Computed values

At the PBEsol level, Zn3PAs in Cmme shows a V/N of 19 Å³ per atom. At the PBEsol level, HfMoO5 in Pm (-0.75% equibiaxial strain in (001)) shows a V/N of 13 Å³ per atom. According to PBEsol, cubic Laves phase CaAl2 (+1% equibiaxial strain in (001)) has a V/N of 21 Å³ per atom. In experiments on unstrained CaAl2 (Fd-3m), the volume is 21.49 Å³/atom (diffraction). According to PET-OMat-S (machine-learned potential), Ti3Mo3Si5 in Cm (remark: doubtful: it relaxed to a cell whose proportions differ from the given one's by over 8%) has a V/N of 17 Å³ per atom.